Computed values

Calculations on cubic BiLaNi (#216) (temperature: 300) with r2SCAN yield a κ_L along the highest-κ direction at 300 K (r2SCAN, BTE) of 3.40 W/mK, a lattice contribution to the thermal conductivity at 300 K (directional average, single isotope per element, r2SCAN + BTE) of 3.41 W/mK, a four-phonon contribution to the total scattering rate of heat-carrying phonons at 300 K (BTE, r2SCAN) of 21.7 %, a phonon mean-free-path at a normalised accumulated thermal conductivity of 0.5 at 300 K (Peierls–Boltzmann equation, r²SCAN) of 11.5 nm, an a-axis lattice thermal conductivity at 300 K (r2SCAN, phonon BTE) of 3.40 W/mK and a κ_L along b at 300 K (r2SCAN, phonon BTE) of 3.40 W/mK.

With r2SCAN, we obtain for the (012) surface of PbP (Pmma) a surface energy of 0.27 J/m^2.

With Boltzmann equation in r2SCAN+rVV10, we obtain for trigonal BiCdI2 (#164) (temperature: 300) a mean κ_lat at T = 300 K obtained by solving the phonon Boltzmann equation with r2SCAN force constants of 0.92 W/mK, a minimum principal component of κ_ph(300 K) from the BTE at the r²SCAN level of 0.25 W/mK, a max/min LTC anisotropy at 300 K (DFT-r2SCAN + BTE) of 4.94, a r2SCAN Boltzmann-equation mean phonon linewidth relative to frequency at 300 K of 5.50 % and a Wigner coherence term as a fraction of the total lattice thermal conductivity at 300 K (r2SCAN, Boltzmann transport) of 8.00 %.

With r2SCAN, we obtain for Cs2CaCdF6 (Fm-3m) a D_calc of 4.86 g/cm³, a signed distance to the hull of all other phases (positive above) of 0 meV atom⁻¹ and an E_coh of 4.21 eV per atom.

With r2SCAN, we obtain for orthorhombic NiSTe (#62) a formation energy of -0.27 eV per atom.

Calculations on orthorhombic Ge2LaNi5 (#71) with r2SCAN yield a phonon-limited resistivity at 300 K along the most conductive direction (r2SCAN, with any spin-orbit correction) of 34.90 micro-ohm cm.

With Boltzmann transport with scattering in proportion to the density of states (r2SCAN's bands fitted to HSE06's, with spin-orbit coupling), we obtain for tetragonal AlGaGeN4Zn (#82) (temperature: 600, bands: hse06, doping: 21) a Seebeck coefficient α with DOS-proportional scattering at a p-type doping level of 10²¹ cm⁻³ and 600 K of 130 uV/K.

Calculations on rhombohedral BrCaPrSi (#160) with HSE06 (remark: 4f levels left out) yield a calculated bandgap of 0.94 eV.

With r2SCAN, with HSE06's ε∞, we obtain for hexagonal KO3Ru (#194) a static relative permittivity of 31.4.

With r2SCAN+rVV10, we obtain for TlAgBi2Te4 (R-3m) a net spin moment of 0.00 Bohr magnetons per atom.

Calculations on cubic Al3CuTb12 (#229) with r2SCAN (remark: 4f levels left out) yield a calculated bandgap of 0.00 eV.

Calculations on trigonal In3Li2NaS3Se3 (#157) with HSE06 with spin-orbit coupling where it matters, over all directions yield an effective mass of electrons of 0.44 m_e.

With r2SCAN, we obtain for monoclinic Hg4K3RbSb4Se2Te10 (#6) a κ_L along the highest-κ direction at 300 K (r2SCAN, BTE) of 0.30 W/mK.

Calculations on tetragonal AlCd2NaTe4 (#121) with r2SCAN yield an average volume per atom of 34.7 Å³/atom.

With strained cells' levels (r2SCAN, without spin-orbit coupling), we obtain for NaLaSn3Te5 (R3m) (temperature: 600, bands: hse06, carriers: electrons, doping: 19) a deformation potential constant E_1 for electrons of 2.9 eV.

Calculations on NaCuAl2Te4 (C2) with a fit to the RPA's screening (on r2SCAN's bands) yield an inverse screening length μ of 1.12 Å⁻¹.

With HSE06, we obtain for HgSe4 (P3121) a calculated E_g^dir of 1.83 eV.

Calculations on orthorhombic CaO3Ti (#33) with r2SCAN yield an average volume per atom of 11.2 Å³/atom. Experiment gives CaO3Ti (Pnma) a volume of 11.18 Å³/atom (diffraction).

Calculations on Zr4O5N2 (Fmm2) with r2SCAN yield a formation energy of -3.09 eV per atom.

With Boltzmann equation in r2SCAN, we obtain for Cs2SnBrCl5 (I4mm) (temperature: 300) an orientationally averaged κ_lat at 300 K from r2SCAN of 0.43 W/mK, a minimum principal component of κ_ph(300 K) from the BTE at the r²SCAN level of 0.40 W/mK, a max/min LTC anisotropy at 300 K (DFT-r2SCAN + BTE) of 1.09, a r2SCAN Boltzmann-equation mean phonon linewidth relative to frequency at 300 K of 6.94 % and a Wigner coherence term as a fraction of the total lattice thermal conductivity at 300 K (r2SCAN, Boltzmann transport) of 21.04 %.

Calculations on α-PbO2-type O2Sn (#60) with HSE06 yield a calculated bandgap of 3.22 eV. Experiment gives O2Sn (Pbcn) a band gap of 3.74 eV (film, optical transmission).

Calculations on rhombohedral O3PbSe (#160) with DD-r2SCANH with spin-orbit coupling yield a DD-r2SCANH minimum direct gap minus fundamental gap of 0.00 eV.

Calculations on trigonal La3SSb2 (#164) with r2SCAN+rVV10 yield a formation energy of -1.80 eV per atom.

Calculations on tetragonal GeHgTe4Zn (#82) (temperature: 300) with derived from AMSET without the carriers' screening of phonons (r2SCAN's bands fitted to HSE06's, with spin-orbit coupling), and from the phonons' Boltzmann equation (r2SCAN+rVV10) yield a peak n-type ZT at 600 K with the lattice thermal conductivity scaled from 300 K of 0.63.

Calculations on orthorhombic InNOZn (#29) with HSE06 (remark: or more) yield a minimum vertical separation between the two lowest conduction bands near the CBM (HSE06) of 3 eV.

With r2SCAN, we obtain for the (001) surface of TlCu3Sc2S5 (Cmcm) a surface energy of 0.43 J/m^2.

Calculations on MgHg2ZnTe4 (I-42m) (temperature: 600, bands: hse06, carriers: holes, doping: 19) with perturbation theory (r2SCAN) yield an electronic contribution to the dielectric constant as entered in AMSET of 9.0.

With r2SCAN, we obtain for monoclinic DyO6PbRaTa (#14) a D_calc of 9.42 g/cm³.

With r2SCAN, we obtain for orthorhombic Cl3GeRb (#62) an average volume per atom of 27.8 Å³/atom. In the lab, Cl3GeRb (P21/m) shows a volume of 30.86 Å³/atom (diffraction).

With r2SCAN, we obtain for orthorhombic AsPRu (#31) (temperature: 300) a c-axis κ_lat at 300 K from first-principles Boltzmann transport (r²SCAN) of 33.12 W/mK and a κ_L(isotopically pure)/κ_L(natural) − 1 (r2SCAN, 300 K) of 5.4 %.

Calculations on rhombohedral BiGaGe2Te6 (#146) (temperature: 600, bands: hse06, carriers: holes, doping: 19) with phonons at Γ and the response to a field (r2SCAN+rVV10) yield a static permittivity entered in the AMSET transport calculation of 26.9 and a ħω_po of 15 meV.

With r2SCAN, we obtain for tetragonal Al2MoN4 (#122) a bulk modulus B of 188 GPa.